Computed values

Q: What does DFT (LDA) give for ordered Mg0.75Zn0.25O in Pm-3m, No. 221 (-1.5% uniaxial strain along [111])?
A: The calculated minimum direct band gap is 3.427 eV.

Q: What does DFT-HSE06 give for B1 cadmium oxide (+1.6% biaxial strain in the (001) plane) (remark: doubtful)?
A: The calculated minimum direct band gap is 2.137 eV.
In experiments on unstrained CdO (Fm-3m), the smallest direct gap is 2.28 eV (100 K, thermoreflectance).

Q: What does SCAN give for AlBP2 in P3m1 (on the lattice of GaBP2)?
A: The calculated minimum direct band gap is 1.256 eV.

Q: What does DFT-PBEsol give for ordered Sc0.75In0.25N in Pmmm, No. 47 (+1.2% biaxial strain in the (010) plane)?
A: The calculated minimum direct band gap is 0.612 eV.

Task: estimate the DFT-PBEsol result for Ca6GeO8 in Fm-3m, No. 225.
Answer: calculated minimum direct band gap 2.796 eV

Q: What does TPSSh give for ordered Y2In0.5Ga0.5N3 in P2/m, No. 10 (on the lattice of Sc4InGaN6)?
A: The calculated minimum direct band gap is 1.600 eV.

Q: What does DFT-HSE06 give for KIrTe2 in P-3m1, No. 164?
A: The calculated minimum direct band gap is 1.891 eV.

Q: What does RS-DDH+SOC give for Rb4GaI5 in I4?
A: The calculated minimum direct band gap is 5.135 eV.

Q: What does DFT-HSE06 give for NaAg3ZrSe4 in P-43m?
A: The calculated minimum direct band gap is 2.679 eV.

Task: estimate the DD-RSH-CAM result for ordered Rb3TeSe0.5S0.5 in P3, No. 143.
Answer: calculated minimum direct band gap 3.828 eV

Q: What does DFT-PBEsol give for Li5NCl2 in Immm, No. 71?
A: The calculated minimum direct band gap is 2.525 eV.

Task: estimate the LC-ωPBE result for BaCdH2O2F2 in Pm, No. 6.
Answer: calculated minimum direct band gap 10.53 eV